First-principles data

DFT (PBEsol) gives NiMoTi2 (P4/mmm, tetragonal) a mean atomic volume of 14.2 Å³ per atom.

In the lab, SnS2 (P-3m1) shows a highest zone-centre phonon of 339 cm⁻¹ (single crystal, room-temperature far-infrared reflectivity). rVV10 predicts that stannic sulfide (Ibam, orthorhombic) (remark: without LO-TO splitting) has a maximum zone-center phonon frequency (no LO-TO splitting) of 368 1/cm.

r2SCAN meta-GGA gives ordered RuGa0.5Al0.5 (Fm-3m, cubic) (constrained to the Co2GaAl lattice) an electron-phonon coupling strength λ of 0.305 and a conduction-electron mean free path at room temperature of 11.15 nm.

Experimentally, In2Au (Fm-3m) has a volume of 22.91 Å³/atom (diffraction). r2SCAN-L predicts that In2Au (P4/mmm, tetragonal) has a mean atomic volume of 24.1 Å³ per atom.

SCAN predicts that Cu4InSn (F-43m) (remark: doubtful: it includes the strain energy of another functional's geometry) has a formation energy from the elements of 0.03 eV per atom.

r2SCAN meta-GGA gives AlGa2BP4 (R3m, rhombohedral) ((11-20) biaxial strain, ε = -0.75%) a cell length a of 3.693 Å, a unit-cell parameter c of 36.37 Å, a density of 3.472 g/cm3, an average nearest-neighbor distance ⟨dNN⟩ of 2.201 Å, a minimum distance from Ga to its nearest neighbors of 2.297 Å and a distance from Ga to its farthest first-shell neighbor of 2.336 Å.

HISS gives Ti4GeC2P (P-6m2, hexagonal) a calculated Eg of 0.00 eV.

TPSS predicts that ordered Mg0.75Hg0.25S (Cmmm, orthorhombic) has a CBM effective mass of 0.27 m0.

SOGGA gives ScSbSe (P4/nmm, tetragonal) a formation energy from the elements of -1.12 eV per atom.

HISS predicts that Pt2Se3Te (P3m1) (+1% uniaxial strain along [1-100]) has a density of states within about 0.2 eV of the Fermi energy of 0.134 states/eV per atom.

DFT (PBEsol) gives Pt2ZrSSe5 (P3m1, trigonal) a density of states within about 0.2 eV of the Fermi energy of 0.130 states/eV per atom.

HSE06 hybrid DFT predicts that BaPtAs2 (Cmcm) has a density of states within about 0.2 eV of the Fermi energy of 0.253 states/eV per atom.

HSE06 hybrid DFT predicts that HgCdPd2Y2Ge4 (C222, orthorhombic) has a mean atomic volume of 19.6 Å³ per atom.

PET-OMAD-S (machine-learned potential) predicts that Zn2YGe (P4/mmm, tetragonal) ((001) biaxial strain, ε = +2.4%) (remark: without LO-TO splitting) has a maximum zone-center phonon frequency (no LO-TO splitting) of 210 1/cm.

r2SCAN meta-GGA predicts that B3N2As (I-4m2, tetragonal) (uniaxial strain ∥ [110]: +0.75%) has a ΔE vs. the undeformed cell of 0.617 meV atom⁻¹ and a uniaxial stress σ (positive in tension) of 3.512 GPa.

optB88-vdW gives PdSbAs (Pmn21, orthorhombic) ((001) biaxial strain, ε = +1.6%) (remark: without LO-TO splitting) a maximum zone-center phonon frequency (no LO-TO splitting) of 207 1/cm.